Computed values

[r²SCAN] KBiS2 in R-3m: mean atomic volume = 27.3 Å^3/atom [measured: volume 27.18 Å³/atom (293 K, diffraction)]
[r²SCAN+rVV10] AcSb in Fm-3m: mean atomic volume = 38.8 Å^3/atom
[r²SCAN+rVV10] Ba2CuP2 in C2/m: mean atomic volume = 29.5 Å^3/atom
[r²SCAN] RbNa2Mg2Sb4 in P4/nmm: mean atomic volume = 30.4 Å^3/atom
[r²SCAN+rVV10] Ca2La3Ge3 in P63/mcm: mean atomic volume = 29.0 Å^3/atom
[r²SCAN] Li3YBi2 in P-3m1: mean atomic volume = 22.7 Å^3/atom
[rev-vdW-DF2] AlPS4 in P222: mean atomic volume = 25.0 Å^3/atom [measured: volume 23.99 Å³/atom (diffraction)]
[r²SCAN+D4] MoP2Se2 in P3m1: mean atomic volume = 21.1 Å^3/atom
[r²SCAN] NaCuTe in Pnma: mean atomic volume = 21.8 Å^3/atom [measured: NaCuTe (P4/nmm): volume 22.73 Å³/atom (diffraction)]
[PBEsol] Ac3In in Pm-3m: mean atomic volume = 36.0 Å^3/atom
[r²SCAN] CaCuSiH in P-6m2: mean atomic volume = 14.2 Å^3/atom
[r²SCAN+rVV10] Sr3Sn2GeTe6 in Pm: mean atomic volume = 35.0 Å^3/atom
[r²SCAN] Zn3AlPS3 in R3m: mean atomic volume = 19.8 Å^3/atom
[PBEsol] CsHgSiTe3 in P-1: mean atomic volume = 35.7 Å^3/atom
[PBEsol] CaLu3Pd4 in Im-3m: mean atomic volume = 19.7 Å^3/atom
[r²SCAN] MgIr4Al3 in P4/mmm, non-spin-polarized: mean atomic volume = 13.7 Å^3/atom
[r²SCAN+D4] BC2N in Pmm2: mean atomic volume = 5.8 Å^3/atom
[r²SCAN] Na3Cu3N2 in R32: mean atomic volume = 16.8 Å^3/atom
[HSE06] K2LiCuF6 in Fm-3m: mean atomic volume = 12.7 Å^3/atom
[r²SCAN+rVV10] Cs2AgCl3 in Immm: mean atomic volume = 34.7 Å^3/atom [measured: Cs2AgCl3 (Pnma): volume 34.51 Å³/atom (diffraction)]
[HSE06+D3] GeAsH in P3m1: mean atomic volume = 19.0 Å^3/atom
[r²SCAN] Tm2Cd6Zn in P6/mmm: mean atomic volume = 22.1 Å^3/atom
[r²SCAN+rVV10] RbBaAs in F-43m: mean atomic volume = 41.1 Å^3/atom
[r²SCAN] BiInO4 in Cmmm: mean atomic volume = 13.4 Å^3/atom